Simulation summary

β′-ZnAg (Pm-3m) by DFT (PBEsol) → V/N 15.1 Å^3/atom; vs measured: volume 15.72 Å³/atom (diffraction)
MnSiCl6 (R3) by DFT-LDA (remark: doubtful) → reciprocal of the direction-averaged inverse hole effective mass 4.211 m_e
PtNiSi2 (P2_1/m), ordered, space group Pm, 50% unlike pairs by PET-OMat-S (machine-learned potential) → V/N 13.8 Å^3/atom
monoclinic Ba2BiTaO6, (001) plane strained biaxially by -1% by DFT (PBEsol) → E_strain 1.941 meV per atom, half-trace of the in-plane stress tensor (compression negative) -1.921 GPa
AgAl2Au (Cmmm) by PET-OMat-S (machine-learned potential) (remark: without LO-TO splitting) → highest phonon wavenumber at q = 0 (without LO–TO splitting) 280 1/cm
TiBiSc2O6 (R32), under 6 GPa by DFT (PBE) (remark: doubtful) → density of states within about 0.2 eV of the Fermi energy 0.282 states/eV per atom, spin polarisation of the electronic states near the Fermi level 34.32 %
TaWCo3Cu (R3m) by DFT-LDA → V/N 11.9 Å^3/atom
CoV2Se4 (C2/m) by r2SCAN meta-GGA → density of states within about 0.2 eV of the Fermi energy 0.640 states/eV per atom